Simulation summary

Q: What does r2SCAN+rVV10 give for a neutral Rh-site vacancy in RhCoAl2 (#225) (32-atom simulation cell, with respect to the elemental phases)?
A: The defect formation energy is 2.39 eV.

Task: estimate the r2SCAN+SOC result for Sn at the Mg position in Mg2YPt9 (#123) (1 out of 4).
Answer: D(E) averaged from about 0.4 eV below to about 0.4 eV above EF 0.680 states/eV per atom

Q: What does r2SCAN give for the (100) surface of YCu2Ga2 (P4/nmm) (8.1 Å film)?
A: The work function φ is 4.15 eV.

Task: estimate the r2SCAN result for Pt3AgCu8 (#47).
Answer: D(E) averaged from about 0.4 eV below to about 0.4 eV above EF 0.413 states/eV per atom

Task: estimate the r2SCAN+rVV10 result for a neutral Sc-site vacancy (site 1 of 3) in YSc5S6 (#12) (simulation box of 36 atoms).
Answer: D(E) averaged from about 0.4 eV below to about 0.4 eV above EF 0.474 states/eV per atom

Task: estimate the rVV10 result for V substituting for Zr (next to 4 S and 2 Te) in Hf2Zr2S7Te (Pm) (1 in 4).
Answer: D(E) averaged from about 0.4 eV below to about 0.4 eV above EF 0.234 states/eV per atom, spin polarization near EF 53.17 %, net spin magnetic moment per cell 1.27 μB and maximum site-projected spin moment 1.287 μB

Q: What does PBEsol give for the TiAgZnIn (1 1 0) surface (#99) (thickness t = 4.2 Å)?
A: The work function φ is 4.23 eV.

Task: estimate the vdW-DF result for a sheet of InSnCrF6 (P3) (1 layer) (remark: doubtful).
Answer: electron affinity 5.49 eV

Q: What does PBEsol give for Lu2BiO2 (#139)?
A: The formation energy per atom is -2.68 eV atom⁻¹.

Task: estimate the PBEsol result for a neutral O-site vacancy in Ra2MgMoO6 (#225) (30-atom simulation cell, with respect to the elemental phases).
Answer: defect formation energy 5.38 eV

Task: estimate the r2SCAN+rVV10 result for Pb substituting for Ag in AgNiTe2 (R-3m) (1 in 7) (remark: doubtful).
Answer: substitution energy 0.05 eV

Task: estimate the LDA result for the Sc2N (11-20) surface (#166) (thickness t = 9.6 Å).
Answer: D(E) averaged from about 0.2 eV below to about 0.2 eV above EF 1.065 states/eV per atom

Task: estimate the PET-OMAD-S (machine-learned potential) result for the cation-ordered orthorhombic ZnTiN2 (0 1 0) surface (thickness t = 6.5 Å).
Answer: γ_surf 1.73 J m-2

Q: What does r2SCAN give for PbBrI (#189)?
A: The volume is 32.7 Å^3/atom.

Q: What does PBEsol give for the HfZrCoSi2 (1 0 0) surface (#119) (thickness t = 7.6 Å)?
A: The D(E) averaged from about 0.2 eV below to about 0.2 eV above EF is 0.948 states/eV per atom, the maximum site-projected spin moment is 0.000 μB and the spin polarization near EF is -4.11 %.

Task: estimate the PET-OMat-S (machine-learned potential) result for LaZnNiGe2 (I-4m2).
Answer: volume 18.5 Å^3/atom

Q: What does HISS give for a neutral V vacancy (next to 6 S) in W2V2S7Se (P3m1) (36-atom cell) (remark: doubtful)?
A: The net spin magnetic moment per cell is 3.449 μB.

Q: What does PBEsol give for Sb substituting for S in Ga2S2Te (I41md) (1 in 12)?
A: The computed max. energy gap near EF is 1.210 eV and the computed HOMO-LUMO gap is 0.000 eV.

Experimentally, Cs3CoCl5 (I4/mcm) has a = 9.063, c = 14.45 Å (diffraction).
Task: estimate the HSE06 result for Cs3CoCl5 (#140).
Answer: unit cell dimension a 9.383 angstrom and c 14.73 angstrom

Task: estimate the GW (G₀W₀@r2SCAN) result for a neutral Co vacancy in Cs2Pd2CoS4 (Fmmm) (36-atom cell).
Answer: computed max. energy gap near EF 1.232 eV and computed HOMO-LUMO gap 1.232 eV

Q: What does HSE12s give for Cd at the Mg position (next to 12 Mg) in Mg7Sb (#225) (1 out of 28)?
A: The D(E) averaged from about 0.4 eV below to about 0.4 eV above EF is 0.316 states/eV per atom.

Task: estimate the r2SCAN+SOC result for Ir3RhIn4 (I4/mmm).
Answer: D(E) averaged from about 0.2 eV below to about 0.2 eV above EF 0.473 states/eV per atom

Task: estimate the HSE06 result for the LiC2HO2 (0 1 0) surface (#2) (thickness t = 4.7 Å).
Answer: ionization energy 7.10 eV

Task: estimate the r2SCAN result for BaSrMgS2I2 (#107).
Answer: electron effective mass m* 0.47 m_e